Simulation summary

Task: estimate the MS0 result for HfTiN2S in I4mm (-1% biaxial strain in the (001) plane).
Answer: strain energy E_s 3.118 meV/atom and average in-plane stress (tensile positive) -2.367 GPa

Task: estimate the PET-OMAD-S+D3(BJ) (machine-learned potential) result for SnS2 in Fd-3m.
Answer: mean phonon thermal conductivity κ_ph at a temperature of 300 K 7.686 W/(m·K) and orientation-averaged phonon thermal conductivity at room temperature for isotopically pure material 7.891 W/(m·K)
As measured, SnS2 (P-3m1) has a thermal conductivity of 3.45 W/(m K) (nanostructure, 16 nm, in the basal plane, 295 K, microfabricated thermoelectric measurement platform).